{"formula": "CaNNbO2", "sg": "I4cm, no. 108", "case": "with the lattice vectors of SrNbNO2", "xc": "HISS", "maximum zone-centre phonon frequency ω_max of the modelled cell [cm⁻¹]": 990.1}
{"formula": "ordered SnS0.75Se0.25", "sg": "C2/m, no. 12", "xc": "DFT (r2SCAN)", "maximum zone-centre phonon frequency ω_max of the modelled cell [cm⁻¹]": 204.2}
{"formula": "BiIn2Sb", "sg": "P-4m2, no. 115", "xc": "DFT (r2SCAN)", "maximum zone-centre phonon frequency ω_max of the modelled cell [cm⁻¹]": 165.8, "ΔE_mix vs. F-43m InSb and F-43m InBi [meV/atom]": 4.906}
{"formula": "NiV2", "sg": "C2/m, no. 12", "xc": "SevenNet-0 (machine-learned potential)", "maximum zone-centre phonon frequency ω_max of the modelled cell [cm⁻¹]": 212.7}
{"formula": "Ga2O6SbSc", "sg": "Pcc2, no. 27", "xc": "hybrid DFT (HSE06)", "maximum zone-centre phonon frequency ω_max of the modelled cell [cm⁻¹]": 746.2}
{"formula": "A15 V3Pd", "sg": "Pm-3n", "xc": "DFT (PBEsol)", "maximum zone-centre phonon frequency ω_max of the modelled cell [cm⁻¹]": 266.8, "Poisson's ratio (Hill)": 0.327, "longitudinal sound velocity vl (polycrystalline) [km s⁻¹]": 6.398, "speed of sound (shear waves, polycrystal) [km s⁻¹]": 3.246, "elastic Debye temperature θD [K]": 456.0}
{"formula": "ordered ZnSe0.25S0.75", "sg": "P-43m, no. 215", "xc": "DFT (PBEsol)", "maximum zone-centre phonon frequency ω_max of the modelled cell [cm⁻¹]": 310.2, "ΔE_mix vs. F-43m ZnS and F-43m ZnSe [meV/atom]": 7.671}
{"formula": "GaGeKSe4", "sg": "I-4, no. 82", "xc": "DFT (r2SCAN)", "maximum zone-centre phonon frequency ω_max of the modelled cell [cm⁻¹]": 275.5}
{"formula": "TiSi (titanium monosilicide)", "sg": "Cmcm, no. 63", "xc": "PET-MAD-S 1.6 (machine-learned potential)", "maximum zone-centre phonon frequency ω_max of the modelled cell [cm⁻¹]": 449.5}
{"formula": "ordered Sn0.25Ge0.75O2", "sg": "R-3, no. 148", "xc": "SOGGA", "maximum zone-centre phonon frequency ω_max of the modelled cell [cm⁻¹]": 727.4}
{"formula": "BaGaSi", "sg": "P-6m2", "xc": "PET-OMAD-S (machine-learned potential)", "maximum zone-centre phonon frequency ω_max of the modelled cell [cm⁻¹]": 339.1}
{"formula": "CuF2 (copper(II) fluoride)", "sg": "Cmce, no. 64", "xc": "r2SCAN+D3(BJ)", "maximum zone-centre phonon frequency ω_max of the modelled cell [cm⁻¹]": 561.1, "highest spin magnetic moment among all atomic sites [Bohr magnetons]": 0.790, "expt.": "CuF2 (P21/c): ordered moment = 0.75 μB (for Cu, at 1.9 K, by neutron diffraction, on a powder)"}
{"formula": "Mg2RaS2Se", "sg": "Immm, no. 71", "xc": "DFT (PBEsol)", "maximum zone-centre phonon frequency ω_max of the modelled cell [cm⁻¹]": 313.6, "ΔE_mix vs. Immm RaMg2S3 and Immm RaMg2Se3 [meV/atom]": -4.474}
{"formula": "Pb2Se3S", "sg": "Pm", "xc": "hybrid DFT (HSE06)", "maximum zone-centre phonon frequency ω_max of the modelled cell [cm⁻¹]": 385.8}
{"formula": "ZrPtS4", "sg": "C2/m", "xc": "HSE06+D3(BJ)", "maximum zone-centre phonon frequency ω_max of the modelled cell [cm⁻¹]": 375.4}
{"formula": "ordered Ba0.5Sr0.5ZrO3", "sg": "I-42m, no. 121", "xc": "MACE-MPA-0 (machine-learned potential)", "maximum zone-centre phonon frequency ω_max of the modelled cell [cm⁻¹]": 744.8}